DFT results

Formula & Space group & System & measured & Method & Result \\
\hline
KScO$_2$ & No. 166 & - & - & PET-OMAD-S (machine-learned potential) & bulk modulus K 102 GPa \\
rocksalt barium selenide & No. 225 & biaxially strained by -2% in the (001) plane & unstrained BaSe (Fm-3m): volume = 35.94 Å³/atom (diffraction) & SevenNet-0+D3(BJ) (machine-learned potential) & volume per atom 34.5 Å^3/atom \\
B2 PtAl & Pm-3m & - & - & EAM (force field) & volume per atom 15.4 Å^3/atom \\
diamond-cubic germanium & No. 227 & P = 0.5 GPa & Ge (Fd-3m) at ambient pressure: volume = 22.64 Å³/atom (298 K, diffraction) & r²SCAN & volume per atom 22.8 Å^3/atom \\
rocksalt lanthanum monotelluride & - & biaxially strained by -4.5% in the (111) plane & unstrained LaTe (Fm-3m): volume = 32.91 Å³/atom (diffraction) & PBE & volume per atom 33.6 Å^3/atom \\
rocksalt titanium nitride & - & - & volume = 9.49 Å³/atom (diffraction) & r²SCAN & volume per atom 9.5 Å^3/atom \\
ordered Ga$_{0.5}$Al$_{0.5}$N & No. 160 & under uniaxial strain of -0.5% in the [1-100] direction & - & PBEsol & lattice constant a 3.130 Å; c-axis length 15.39 Å; theoretical density 4.742 g/cm^3; avg. NN distance r$_{NN}$ 1.904 Å; minimum first-shell distance around N 1.889 Å; distance from nitrogen to the furthest atom in its first coordination sphere 1.958 Å \\
GaAl$_2$P$_3$ & No. 119 & under uniaxial strain of -0.8% in the [001] direction & - & r2SCAN+D3(BJ) & directionally averaged hole effective mass (harmonic mean) 0.403 mₑ; total energy per atom referenced to zero strain 0.402 meV atom⁻¹; uniaxial stress (+ tensile, − compressive) -0.758 GPa \\